Calculated properties

Formula & Symmetry & Case & Functional & Remark & Work function [eV] & lab value \\
\hline
bcc Fe & - & (111) face, 4.8 Å slab & GGA-PBEsol & - & 4.0 & work function = 4.81 eV ((111) face) \\
tetragonal AsNiRh & P4/nmm & (100) face, 7.1 Å slab & r²SCAN & - & 4.8 & - \\
trigonal MoN2Ti & P-3m1 & (10-10) face, 9.8 Å slab & BLYP & - & 3.9 & - \\
rhombohedral C2TaV & R-3m & (11-20) face, 7.7 Å slab & r²SCAN & - & 4.0 & - \\
CoGeNiSi3 & - & slab model of the (11-20) surface, roughly 8 angstroms thick & DFT-LDA & - & 5.0 & - \\
trigonal AuInPdSn & P3m1 & (11-20) face, 8.4 Å slab & GGA-PBEsol & - & 4.4 & - \\
monoclinic GeSiTi & C2/c & (001) face, 8.6 Å slab & GGA-PBEsol & - & 3.9 & - \\
orthorhombic CuSe2 & - & (010) face, 18.7 Å slab & GGA-PBE & - & 5.1 & - \\
Zr3WRu2Si3 & Amm2 & (010) surface, 11.9 Å film & GGA-PBE & - & 3.9 & - \\
orthorhombic ordered W0.75Mo0.25 & Cmmm & (010) face, 8.9 Å slab & DFT-LDA & - & 5.0 & - \\
rhombohedral CrCuS2 & R3m & (11-20) face, 5.2 Å slab & GGA-PBEsol & - & 5.0 & - \\
orthorhombic NiPdSi2 & Pmc2_1 & (010) face, 11.7 Å slab & GGA-PBEsol & - & 4.4 & - \\
tetragonal CoRuTaTi & P4mm & (110) face, 8.6 Å slab & DFT-LDA & doubtful & 4.3 & - \\
HfTaN2 & P-6m2 & (11-20) surface, 6.0 Å film & GGA-PBE & - & 4.0 & - \\
Nb & - & slab model of the (111) surface, ~10 Å thick, outermost Nb replaced by Ti & GGA-PBE & - & 3.5 & - \\
monoclinic ordered Ta0.5Nb0.5Al3 & C2/m & (010) face, 5.7 Å slab & GGA-PBE & - & 4.1 & - \\
t-Te & - & (10-11) face, 14.8 Å slab & r²SCAN & - & 5.4 & Te (A8, P3121): work function = 4.76 eV (photoelectric) \\
orthorhombic CoFe2Ni & Pmmm & (110) face, 4.1 Å slab & GGA-PBE & - & 4.8 & - \\
face-centered cubic Pd & - & (110) face, 12.3 Å slab & optB88-vdW & - & 5.2 & work function = 5.2 eV ((110) face) \\
tetragonal IrNi & P4/mmm & (110) face, 11.3 Å slab & GGA-PBE & - & 5.3 & - \\
FeSi & - & slab model of the (001) surface, roughly 9 angstroms thick & revPBE & doubtful & 4.4 & - \\
Al & - & slab model of the (10-10) surface, ~7 Å thick, outermost Al replaced by Ru & GGA-PBE & - & 4.4 & - \\
orthorhombic AlInN6Sc4 & Pmmn & (010) face, 4.7 Å slab & optB88-vdW & - & 3.4 & - \\
VCoNiSi3 & R3m & (11-20) surface, 7.6 Å film & GGA-PBEsol & - & 4.7 & - \\